First-principles data

## C₆H₈Cl₂N₂Ni (P2/c, no. 13)
r²SCAN+rVV10 results
remark: doubtful
hole mass (harmonic mean over directions): 2.514 m_e

## YBi₂S₄Cl (C2/m, no. 12), using the Bi₂InS₄Cl cell parameters
PBEsol results
hole mass (harmonic mean over directions): 0.664 m_e
shear modulus (Hill average): 33.52 GPa
Young's modulus (Hill average): 85.63 GPa
Poisson's ratio (Hill average): 0.277
longitudinal speed of sound in a polycrystal: 4.205 km/s

## TlHgCsCl₆ (P312, no. 149), ε_[112̄0] = +3%, uniaxial
r²SCAN results
remark: doubtful
hole mass (harmonic mean over directions): 7.351 m_e

## BiLi₂SbS₂Cl₄ (Amm2, no. 38)
r²SCAN results
hole mass (harmonic mean over directions): 2.039 m_e

## C₂₀H₁₈ (C2, no. 5), (001) biaxial strain, ε = +1.2%
r²SCAN+rVV10 results
hole mass (harmonic mean over directions): 2.969 m_e
energy relative to the unstrained cell: 0.018 meV/atom
mean in-plane stress, positive in tension: 0.090 GPa

## Cd₂MgSSe₂ (Cm, no. 8)
r²SCAN results
hole mass (harmonic mean over directions): 0.419 m_e
shear modulus (Hill average): 16.71 GPa
Young's modulus (Hill average): 45.42 GPa
Poisson's ratio (Hill average): 0.359
longitudinal speed of sound in a polycrystal: 4.085 km/s

## chalcopyrite copper gallium telluride, ε_[100] = +3%, uniaxial
LDA results
hole mass (harmonic mean over directions): 0.087 m_e
energy relative to the unstrained cell: 3.770 meV/atom
uniaxial stress, positive in tension: 1.599 GPa
experimental value: CuGaTe2 (I-42d): hole mass 0.65 m_e (powder, doped, 300 K, density-of-states mass from measured Seebeck and Hall data)

## Cd₄BeTe₅ (I4̄, no. 82)
v2-sregTM results
hole mass (harmonic mean over directions): 0.252 m_e

## P₂O₅ (phosphorus pentoxide) (P6₃/mmc, no. 194)
SOGGA11 results
hole mass (harmonic mean over directions): 2.155 m_e

## Li₂BaSiO₄ (lithium barium orthosilicate) (I4̄2m, no. 121), under biaxial strain of +2% in the (100) plane, other dimensions fixed
PBEsol results
hole mass (harmonic mean over directions): 1.272 m_e
median energy of the optical transitions: 10.14 eV
energy relative to the unstrained cell: 4.981 meV/atom
mean in-plane stress, positive in tension: 3.522 GPa

## AsOF (P2₁, no. 4)
rMS-RPBEl results
hole mass (harmonic mean over directions): 1.791 m_e

## Sn₄CdZnO₆ (Pm, no. 6), external pressure of 5 GPa
r²SCAN results
hole mass (harmonic mean over directions): 0.972 m_e

## YLaMgO₄ (Aem2, no. 39)
r²SCAN results
remark: doubtful
hole mass (harmonic mean over directions): 1.831 m_e

## C5FeSe5 (C2/c)
MS-PBEl results
hole mass (harmonic mean over directions): 1.172 m_e

## C₇H₆P₂ (P2₁, no. 4)
r²SCAN+rVV10 results
remark: doubtful
hole mass (harmonic mean over directions): 3.937 m_e

## AlGa₄As₅ (I4̄, no. 82), (001) biaxial strain, ε = +1.5%
LDA results
hole mass (harmonic mean over directions): 0.092 m_e
energy relative to the unstrained cell: 3.567 meV/atom
mean in-plane stress, positive in tension: 1.693 GPa

## Hg₂CdMgTe₄ (P3m1, no. 156)
r²SCAN results
hole mass (harmonic mean over directions): 0.111 m_e

## CdCN2 (R-3m), -0.8% biaxial strain in the (0001) plane
HSE06 results
remark: doubtful
hole mass (harmonic mean over directions): 0.689 m_e

## Na2InGaS4 (Amm2)
LAK results
remark: doubtful
hole mass (harmonic mean over directions): 1.736 m_e

## AlIn₃P₃As (Cm, no. 8), (010) biaxial strain, ε = +1.2%
r²SCAN results
hole mass (harmonic mean over directions): 0.204 m_e
energy relative to the unstrained cell: 3.136 meV/atom
mean in-plane stress, positive in tension: 1.663 GPa

## ZnAg₂Ba₂O₂Se₂ (I4/mmm, no. 139)
PBEsol results
hole mass (harmonic mean over directions): 0.246 m_e
shear modulus (Hill average): 36.12 GPa
Young's modulus (Hill average): 92.75 GPa
elastic constant C11: 126.2 GPa
elastic constant C12: 72.20 GPa

## zincblende beryllium telluride, (111) biaxial strain, ε = +1.6%
mBJ results
hole mass (harmonic mean over directions): 0.340 m_e

## C₂H₁₀BN (P2₁/c, no. 14), external pressure of 1.5 GPa
PBEsol+D3(BJ) results
remark: doubtful
hole mass (harmonic mean over directions): 2.735 m_e

## InScB2N4 (P3m1)
LDA results
hole mass (harmonic mean over directions): 0.665 m_e